Calculated properties

SrIr$_2$GeAs in #129; r2SCAN meta-GGA; volume 19.5 Å³ per atom
K$_2$NiVF$_6$ in #225; r²SCAN+U; volume 13.5 Å³ per atom
PbHgF$_6$ in #148; DFT (PBE); volume 18.1 Å³ per atom
CoMnSi2N4 in C2; r2SCAN meta-GGA; volume 10.3 Å³ per atom
nickelous carbonate (NiCO$_3$) in #167; r²SCAN+rVV10; volume 8.8 Å³ per atom [experiment: volume = 9.05 Å³/atom (diffraction)]
Fe$_2$GeO$_5$ in #2; r2SCAN meta-GGA; volume 11.0 Å³ per atom
MnReF$_6$ in #148; r²SCAN+U; volume 13.9 Å³ per atom
U2Ga2Te in R-3m; DFT (PBE); volume 24.6 Å³ per atom